Ba1 O6 Sr1 Ti2 in Fm-3m by AM05 → computed least direct gap 1.81 eV; vs expt.: Ba1 O6 Sr1 Ti2 (alloy, Pm-3m): smallest direct gap = 3.96 eV (film, optical transmittance)
Cs1 La1 O12 P4 in P21 by hybrid DFT (HSE06) → computed least direct gap 7.17 eV
perite (PbBiO2Cl) by rev-vdW-DF2 → lattice constant a 5.664 Å, lattice constant b 12.413 Å, lattice constant c 5.616 Å; vs expt.: a = 5.627, b = 12.425, c = 5.575 Å (diffraction, on the paper's own axes)
C-type Gd2O3 by LAK → computed least direct gap 3.99 eV; vs expt.: Gd2O3 (C2/m): optical gap = 5.1 eV (roughly, at an unstated temperature, by electron energy-loss spectroscopy, on a thinned polycrystal)
As2 Mn2 Zn1 in P-3m1 by B3LYP → volume 21.2 Å³ per atom; vs expt.: volume = 19.13 Å³/atom (diffraction)
francisite (BiCu3O2(SeO3)2Cl) by hybrid DFT (HSE06) → magnetic moment 0.20 μB per atom
Eu2 Ge2 O1 S6 Zn1 in P-421m by vdW-DF3-opt2 → lattice constant a 9.322 Å, lattice constant c 6.091 Å; vs expt.: a = 9.397, c = 6.159 Å (powder XRD)
fluorite TbO2, valence configuration includes 4f by HSEsol → lattice constant a 5.177 Å; vs expt.: a = 5.22 Å (fluorite type)
P2 S6 Zn2 in C2/m by revPBE+D3 → computed band gap 2.19 eV; vs expt.: band gap = 3.3 eV (optical absorption)
Ba3 O13 V4 in C2/c by DFT (PBEsol) → static dielectric constant 10.4; vs expt.: static permittivity = 9.6 (polycrystal, microwave dielectric measurement)
C14 NbMn2 by DFT (r2SCAN) → volume 14.7 Å³ per atom
1T-PtS2 in P-3m1 by DFT (r2SCAN) → volume 20.4 Å³ per atom; vs expt.: volume = 18.26 Å³/atom (diffraction)